{"compound": "CaSnO3", "space_group": "R-3", "method": "HSE06", "computed widest band gap in the vicinity of the Fermi level [eV]": 4.795, "computed energy separation between the highest filled and lowest empty states [eV]": 4.795, "experiment": "band gap 4.4 eV (powder, optical absorption)"}
{"compound": "HfTi3C3N", "space_group": "R3m", "system": "Zr substituting for Hf, 1 in 4", "method": "r2SCAN", "average DOS within approximately ±0.4 eV of the Fermi level [states/eV per atom]": 0.183}
{"compound": "TaV2Ge6", "space_group": "C222", "system": "Mo substituting for V, 1 in 8", "method": "PBEsol", "substitutional energy [eV]": 0.2}
{"compound": "FeZn2", "space_group": "I41/amd", "system": "(001) surface plane, 10.9 Å thick", "method": "HSE06", "remark": "doubtful: it includes the strain energy of another functional's geometry", "surface energy per unit area [J/m²]": 1.6}
{"compound": "FeCoPt5Ni3", "space_group": "Cm", "method": "OFR2", "remark": "doubtful: it includes the strain energy of another functional's geometry", "E_form [eV/atom]": -0.1}
{"compound": "Ti5V3C2N2", "space_group": "Cm", "system": "B-on-C substitution (next to 3 Ti and 3 V), 1/4 substitution", "method": "r²SCAN+D3(BJ)", "average DOS within approximately ±0.4 eV of the Fermi level [states/eV per atom]": 0.511}
{"compound": "W2Mo2Si6GeC9", "space_group": "Pm", "system": "near configuration", "method": "r2SCAN", "minimum Ge–Ge separation [Å]": 3.103}
{"compound": "TaPt9Cu2", "space_group": "P4/mmm", "system": "neutral Pt vacancy (site 1 of 4), 24-atom supercell", "method": "r²SCAN+SOC", "average DOS within approximately ±0.4 eV of the Fermi level [states/eV per atom]": 0.812}
{"compound": "Nb2TiVS8", "space_group": "Cmmm", "method": "AM05", "average DOS within approximately ±0.4 eV of the Fermi level [states/eV per atom]": 0.605}
{"compound": "CaNiIn4", "space_group": "Cmcm", "system": "(110) surface plane, 12.7 Å thick", "method": "PET-OMat-S (machine-learned potential)", "surface energy per unit area [J/m²]": 0.7}
{"compound": "keatite (SiO2)", "system": "Cr-on-Si substitution (site 1 of 2), 1/12 substitution", "method": "PBEsol", "remark": "doubtful", "computed widest band gap in the vicinity of the Fermi level [eV]": 2.047, "experiment": "undoped SiO2 (quartz, P3121): band gap 9.0 eV (approximate)"}
{"compound": "HfTiN2", "space_group": "R-3m", "system": "(11-20) surface plane, 4.6 Å thick", "method": "r²SCAN+SOC", "average DOS within approximately ±0.2 eV of the Fermi level [states/eV per atom]": 0.605}
{"compound": "Fe2Co5Ni4Pd", "space_group": "C2/m", "method": "PET-OMat-S (machine-learned potential)", "E_form [eV/atom]": 0.0}
{"compound": "V4Pd", "space_group": "Fmmm", "system": "(010) surface plane, 6.4 Å thick", "method": "PBEsol", "vacuum work function [eV]": 5.0}
{"compound": "Ca2Ag5Zn2", "space_group": "P4/mmm", "system": "neutral Zn-on-Ca antisite defect (12-fold site), supercell size: 36 atoms, reference: pure elements", "method": "r2SCAN", "formation energy E_f [eV]": 0.7}
{"compound": "CaLaZn", "space_group": "I4mm", "system": "(100) surface plane, 5.4 Å thick", "method": "PBEsol", "surface energy per unit area [J/m²]": 0.9}